Calculated properties

[PBE+U] RbKNiF5 [Cmcm, orthorhombic]: largest on-site spin moment = 1.000 μ_B
[r2SCAN meta-GGA] AgFe11O17 [Cm, monoclinic]: largest on-site spin moment = 4.050 μ_B
[PBE+U] Gd2SeCl4 [C2/c]: largest on-site spin moment = 6.860 μ_B
[WC] trimanganese tetraoxide (Mn3O4) [Fd-3m, cubic], at 8 GPa: largest on-site spin moment = 3.441 μ_B; vs measured: Mn3O4 (I41/amd): ordered moment 4.65 μB (for Mn, the largest, on the Mn²⁺ site, at 4.2 K, by neutron diffraction)